Crystal  Symmetry  System  Theory  Remark  Volume per atom [Å³ per atom]  expt.
orthorhombic Cr2Ni3Ir3  Fmmm  -  r2SCAN  -  13  -
InBi2S4  Pbam  -  MACE-MPA-0 (machine-learned potential)  doubtful: it relaxed to a cell whose proportions differ from the given one's by over 8%  27  -
27H-SiC  -  +0.5% biaxial strain in the (0001) plane  Tersoff (force field)  -  10  unstrained SiC (R3m): volume 10.33 Å³/atom (diffraction)
tetragonal SrRu2Ge2  I4/mmm  -  r2SCAN  -  19  -
monoclinic BaSiSb2O8  C2/m  -  HSE06  -  15  -
tetragonal MgCdRh8Zn4Si2  I4/mmm  -  r2SCAN  -  14  -
rhombohedral Sr2AgO2I  R-3m  -  SevenNet-l3i5 (machine-learned potential)  -  25  -
monoclinic HfGeN2O  Cc  -1.5% biaxial strain in the (001) plane  HSE06  -  17  -
cubic perovskite BaMoO3  -  -  SevenNet-l3i5 (machine-learned potential)  -  14  -
orthorhombic FeCoMn  Pnma  +2% uniaxial strain along [010]  MACE-MPA-0 (machine-learned potential)  -  11  -
rhombohedral Cd5Zn2S6Se  R3m  -3% uniaxial strain along [0001]  PET-OMAD-S (machine-learned potential)  -  23  -
Fe7Ni  Pmmm  +1% biaxial strain in the (100) plane  PBEsol  -  11  -
orthorhombic TiAg6Al5  Cmmm  +0.5% biaxial strain in the (001) plane  SevenNet-0 (machine-learned potential)  -  17  -
monoclinic In3Ga4AlP8  Pm  -  r2SCAN  -  22  -
monoclinic Ni4Co2AuIn3  Pm  +1.5% biaxial strain in the (001) plane  PBEsol  -  15  -
orthorhombic ZnGa5  Cmmm  -  SevenNet-0 (machine-learned potential)  doubtful: it relaxed to a cell whose proportions differ from the given one's by over 8%  18  -
monoclinic Bi3CrNbO9  P2_1  -  PBE+U  -  14  -
rhombohedral SrLa2SnO6  R3  -  MACE-MPA-0 (machine-learned potential)  -  16  -
Pt3NiTe8  R-3m  -  rev-vdW-DF2  -  26  -
cubic LiSrHfNbO6  F-43m  -  MACE-MPA-0+D3(BJ) (machine-learned potential)  -  13  -
RhZn2Ga  P21/m  -1% biaxial strain in the (001) plane  PET-MAD-S 1.6 (machine-learned potential)  -  14  -
orthorhombic Fe14AlGa  Cmmm  -  PBEsol  -  11  -
GaAl3SbAs3  P3m1  -  PET-OMAD-S (machine-learned potential)  -  24  -
trigonal CaRhO6Br  P312  -2.4% biaxial strain in the (0001) plane  PBEsol  -  12  -